| Formula | Space group | Case | Method | Remark | Result | experimental value |
|---|---|---|---|---|---|---|
| AgFe5O8 | Pmna | - | DFT (r2SCAN) | - | magnetic moment per atom 0.36 μB per atom | - |
| orthorhombic tridymite (SiO2) | C222_1 | - | DFT (PBE) | - | static dielectric constant 4.0 | SiO2 (amorphous, quartz glass): static permittivity = 3.8 |
| rhombohedral In2NSb | R3m | -0.75% axial strain in the [11-20] direction | DFT (PBEsol) | - | density of states within about 0.2 eV of the Fermi energy 0.361 states/eV per atom; energy relative to the unstrained structure 0.103 meV atom⁻¹; longitudinal stress in uniaxial tension (+) or compression (−) -0.207 GPa | - |
| monoclinic ordered Sn0.2Si0.3Ge0.5 | C2 | - | PW91+SOC | doubtful | electron band mass 0.12 m_0 | - |
| monoclinic AlInNSb | Cm | biaxially strained by +2% in the (010) plane | DFT-LDA | - | V/N 19.9 Å³/atom | - |
| trigonal ordered In0.5Ga0.5As | P3m1 | biaxially strained by -0.5% in the (0001) plane | PET-OMat-S (machine-learned potential) | - | lowest zone-centre optic mode frequency (negative when imaginary) 43.92 cm^-1 | - |
| Na2H6SnSe6 | - | sheet | HSE06@PBE | - | calculated electronic band gap 2.87 eV | - |
| In2Al4N3As3 | Cm | - | MACE-MPA-0 (machine-learned potential) | without LO-TO splitting | highest-frequency Γ mode without LO–TO splitting 624 cm^-1 | - |
| tetragonal Zr2PbBaO6 | P4/mmm | - | hybrid DFT (HSE06) | - | calculated electronic band gap 4.63 eV | - |
| rhombohedral Sn3Pb4Se7 | R-3m | biaxially strained by -2% in the (0001) plane | DFT-LDA | - | lattice strain Δd/d_0 of the (0001) planes 2.338 % | - |
| CsNiI3 | P63/mmc | - | DFT (PBE) | - | V/N 39.6 Å³/atom | volume = 36.41 Å³/atom (100 K, diffraction) |
| hexagonal Pb2Mo | P6_222 | - | DFT (PBE) | - | formation energy from the elements 0.72 eV per atom | - |
| orthorhombic SnZnCdO4 | Pmma | +3% strain along [001], no Poisson relaxation | DFT (PBEsol) | doubtful: the gap is so narrow that the bands may be inverted | directionally averaged hole effective mass (harmonic mean) 2.886 m_0 | - |
| GaAlP2 | R3m | - | SevenNet-0 (machine-learned potential) | - | V/N 21.3 Å³/atom | - |
| rutile SnO2 | P42/mnm | - | RPBE | - | formation energy from the elements -1.50 eV per atom | formation enthalpy = -580.7 kJ/mol (tetragonal, 298 K) |
| SrPbGeO4 | P212121 | +0.75% biaxial strain in the (010) plane | DFT (PBE) | - | calculated electronic band gap 3.51 eV | - |